Simulation summary

When CdHg2ZnTe4 (P-42m, #111) is calculated with r2SCAN, the a is 6.457 Å and the unit-cell parameter c is 6.437 Å. We ran DD-r2SCANH on Ga_B (site 2 of 2) in AlB2P3 (P63mc, #186) (on 1 of 16 sublattice sites) and found that its computed largest energy gap near the Fermi level is 1.044 eV and its computed energy of the lowest unoccupied state relative to the highest occupied state is 1.044 eV. We ran LDA on the CoNiCu4 (010) surface (Cm, #8) (3.7 Å thick film) and found that its electronic density of states near the Fermi level (within about 0.2 eV) is 1.024 states/eV per atom and its largest atomic spin magnetic moment is 1.825 μ_B. When the In2B2PAs3 (010) surface (Cm, #8) (9.3 Å thick film) is calculated with r2SCAN+D3(BJ)-ATM, the surface energy per unit area is 0.39 J m⁻². When ScSi (Pnma) is calculated with PET-MAD-S 1.6 (machine-learned potential), the E_f is -0.87 eV atom⁻¹. We ran PBEsol+DMFT on Ti4NiCo (P4/mmm, #123) and found that its maximum dynamically screened moment of a d shell in the paramagnetic state is 0.324 μ_B, its max. d-shell μ_inst is 1.661 μ_B and its quasiparticle mass enhancement is 1.334. We ran LDA on Al substituting for Sn (site 5 of 7) in Sn7Ge6Si3 (P3m1) (1 in 21) and found that its electronic density of states near the Fermi level (within about 0.4 eV) is 0.133 states/eV per atom. We ran r2SCAN+D3(BJ) on a sheet of SiSe (Cmc21) (3 layers) and found that its energy of cleavage is 0.29 J m⁻². When Hg_Au in BaAu3Ga2 (P6/mmm, #191) (on 1 of 18 sublattice sites) is calculated with HSE06, the electronic density of states near the Fermi level (within about 0.4 eV) is 0.380 states/eV per atom. When the BaSrZn2SiSn (11-20) surface (P3m1, #156) (4.4 Å thick film) is calculated with r2SCAN, the ionization energy is 3.10 eV. We ran optB88-vdW on the Ba3AuAg3 (100) surface (C2/m, #12) (11.2 Å thick film) and found that its vacuum work function is 2.61 eV. When a neutral S vacancy (site 2 of 3) in a sheet of Hf2PtS3Se3 (27-atom cell, from the pure elements) is calculated with PBEsol, the energy of formation is 1.73 eV. When Sr2HgP2 (Cmc21) is calculated with PET-OMAD-S (machine-learned potential), the E_f is -0.89 eV atom⁻¹. When S substituting for Se (site 1 of 3) in a sheet of W2Se3Te (8.33% S) is calculated with HSE03, the computed largest energy gap near the Fermi level is 0.237 eV and the computed energy of the lowest unoccupied state relative to the highest occupied state is 0.237 eV. When SrGa6 (P4/nbm) is calculated with PBEsol, the cell volume per atom is 20.3 Å^3/atom. When Au2Ag7 (P-62m) is calculated with EAM (force field), the elastic stiffness constant C44 is 14.90 GPa, the VRH Poisson's ratio is 0.385, the polycrystalline longitudinal elastic wave velocity vl is 3.393 km s⁻¹, the isotropic aggregate VS is 1.470 km s⁻¹ and the Debye temperature derived from elastic moduli is 191.3 K. When the (010) surface of CsClF2 (C2/m) (12.1 Å film) is calculated with PBEsol, the ionization energy is 6.05 eV. When Al_Si in Zr5Si3 (P-31m, #162) (on 1 of 18 sublattice sites) is calculated with HSEsol, the electronic density of states near the Fermi level (within about 0.4 eV) is 0.362 states/eV per atom. We ran HSE06 on Mg4Zr3TiO12 (P-1, #2) (remark: doubtful: the cell and its end members may not have kept one structure) and found that its ΔE_mix vs. Pnma MgTiO3 and Pnma MgZrO3 is 9.860 meV/atom. We ran rVV10 on a 2D slab of Zr3S2Se3Te (Cm, #8) (thickness 1 layer) and found that its energy of cleavage is 0.37 J m⁻². When Ge substituting for Bi in Ti6ZnBi (Pm-3) (1 in 4) is calculated with OFR2 (remark: doubtful: it includes the strain energy of another functional's geometry), the substitution energy E_sub is -1.36 eV. When the (001) surface of VB3 (C2/m) (16.5 Å film) is calculated with r2SCAN+rVV10, the electronic density of states near the Fermi level (within about 0.2 eV) is 0.357 states/eV per atom. We ran HISS on NbW3Se8 (Imm2, #44) and found that its electronic density of states near the Fermi level (within about 0.4 eV) is 0.189 states/eV per atom. We ran mBEEF on the (110) surface of AgAl3 (P4/nmm) (8.1 Å film) and found that its electronic density of states near the Fermi level (within about 0.2 eV) is 0.424 states/eV per atom. We ran r2SCAN on HHgOF (Pmn21, #31) and found that its compression modulus is 81 GPa. We ran r2SCAN on V substituting for Sn in NiAs-type SnCu (P63/mmc) (1 in 16) and found that its electronic density of states near the Fermi level (within about 0.4 eV) is 0.374 states/eV per atom, its near-EF spin polarization is 14.83 %, its total magnetic moment per cell is 3.215 μ_B and its largest atomic spin magnetic moment is 2.737 μ_B. We ran SevenNet-l3i5 (machine-learned potential) on PbZrO3 (R-3, #148) and found that its cell volume per atom is 17.5 Å^3/atom. When PbZrO3 (Pbam) is measured, the volume is 14.27 Å³/atom (100 K, diffraction). We ran PBEsol on Ba4PtAg2 (C2/m, #12) and found that its E_f is -0.37 eV atom⁻¹. When a 2D slab of Mo2SeTe3 (P2/m, #10) (thickness 1 layer) is calculated with HSE06, the computed lowest direct bandgap is 1.579 eV and the mh* (harmonic average over directions) is 0.607 m_e. When CsRbI2Cl12 (R-3m, #166) is calculated with PBEsol (remark: doubtful), the conduction-band effective mass is 0.61 m_e. We ran MGGAC on the (110) surface of USb (Pm-3m) (7.8 Å film) and found that its magnetic moment is 1.52 μB per atom. When the Ta2NiAl3 (10-10) surface (P63/mmc, #194) (4.4 Å thick film) is calculated with LDA, the vacuum work function is 4.11 eV.